Calculated properties

| compound | space group | system | theory | remark | result | experiment |
|---|---|---|---|---|---|---|
| AuCu3In | #15 | Pb_In center, 1 in 6 | HISS | - | density of states within about 0.4 eV of the Fermi level 0.213 states/eV per atom | - |
| Br4Cl4HfZr | #3 | - | r2SCAN | doubtful | electron effective mass 3.87 electron masses | - |
| Cs2PdTe2 | #71 | - | LDA | - | electron effective mass 0.57 electron masses | - |
| Au6La5Sr(010) | #65 | 7.9 Å film | HSE06 | doubtful: it includes the strain energy of another functional's geometry | surface energy 0.8 J/m² | - |
| Al2MgZn2(100) | #139 | 11.6 Å film | optB86b-vdW | - | work function 4.4 eV | - |
| F6MnSr | #166 | - | r2SCAN | - | calculated band gap 3.4 eV | - |
| AgGaSe2 | P-4m2 | - | HSE06 | - | calculated widest gap near the Fermi level 0.927 eV; calculated gap between filled and empty levels 0.927 eV | AgGaSe2 (I-42d): band gap = 1.79 eV |
| CHf6N5 | #148 | - | r2SCAN | - | density of states within about 0.4 eV of the Fermi level 0.209 states/eV per atom | - |
| Li2N2Ti(11-20) | #164 | 6.1 Å film | HSE12s | - | electron affinity 1.6 eV | - |
| AgAlCd2O4(100) | #121 | 10.1 Å film | r²SCAN+rVV10 | - | ionization energy 6.6 eV | - |
| BiIn3Te4 | #59 | - | PBEsol | - | density of states within about 0.4 eV of the Fermi level 0.469 states/eV per atom | - |
| CeRu4Sn6(001) | #121 | 9.7 Å film | HSE06 | doubtful | work function 4.7 eV | - |
| Ni4SSe6Te | #8 | - | r²SCAN+D3(BJ) | - | formation energy -0.3 eV per atom | - |
| As2CsO8Ta | #12 | - | PBEsol | - | mean electronic relative permittivity 3.210; long-wavelength refractive index (mean over directions) 1.792 | - |
| ordered In0.2Ga0.8N | #8 | Al_Ga center (site 3 of 4), 1 in 12 | HSE06 | - | calculated widest gap near the Fermi level 2.358 eV; calculated gap between filled and empty levels 2.358 eV | In0.2Ga0.8N (alloy, P63mc): band gap = 2.66 eV (film, 45 nm, band-edge photoluminescence peak) |
| stannite-type Cu2HgSnTe4 | - | Na_Hg center, 1 in 4 | PBEsol | - | calculated gap between filled and empty levels 0.000 eV | - |
| Ag2AlInPd2Zr2 | #115 | Pb_In center, 1 in 4 | BEEF-vdW | - | density of states within about 0.4 eV of the Fermi level 0.392 states/eV per atom | - |
| CrLaO8P2 | #147 | - | r2SCAN | - | lattice constant a 4.887 Å; lattice constant c 6.905 Å | - |
| I4InNaRb2 | #10 | S_I center (next to 2 In, 1 Na and 3 Rb), 1 in 16 | HSE06 | - | calculated widest gap near the Fermi level 2.283 eV; calculated gap between filled and empty levels 0.512 eV; net spin moment of the cell 1 μB; largest spin moment on one atom 0.233 μB | - |
| BaCdBiF | P4/nmm | (100) surface, 9.3 Å film | HSE06 | - | calculated smallest direct gap 0.859 eV | - |
| La2O2Sn3Y4 | #139 | neutral Y_Sn center (9-fold site), 33-atom cell, from the pure elements | r²SCAN+D3(BJ)-ATM | - | formation energy 3.9 eV | - |
| BaInPtZn(11-20) | #160 | 9.0 Å film | HISS+SOC | doubtful: it includes the strain energy of another functional's geometry | surface energy 0.7 J/m² | - |
| At6Cs2Po(111) | #225 | 20.7 Å film | HSE06 | - | calculated smallest direct gap 1.768 eV | - |
| Al2GaIn3P6 | #8 | neutral V_Al center (site 1 of 2), 36-atom cell | r2SCAN | - | net spin moment of the cell 1 μB; largest spin moment on one atom 0.113 μB | - |
| Ba3MgSe8Y3 | #166 | - | HSE12s | - | density of states within about 0.4 eV of the Fermi level 0.201 states/eV per atom | - |
| AuCsPRb(010) | #40 | 19.0 Å film | LDA | doubtful: it includes the strain energy of another functional's geometry | surface energy 0.6 J/m² | - |
| CGaSc2Y | #123 | - | optB86b-vdW | - | density of states within about 0.4 eV of the Fermi level 0.404 states/eV per atom | - |
| Ba2CaReO6 | Fm-3m | Rb substituting for Ba, 1 in 8 | PBEsol | - | substitution energy 2.0 eV | - |
| GaInO8V2 | #3 | - | r2SCAN | - | electron effective mass 2.20 electron masses | - |
| MnO4Pd | #12 | 2D sheet, 2 layers | r2SCAN | not the ground state | ionization energy 8.0 eV | - |
| Mo4TaW4(100) | #139 | 4.7 Å film | HSE12s | - | density of states within about 0.2 eV of the Fermi level 1.419 states/eV per atom | - |
| Mg2La3In4 | C2/m | neutral Mg vacancy, 36-atom cell | HSE06 | - | density of states within about 0.4 eV of the Fermi level 0.507 states/eV per atom | - |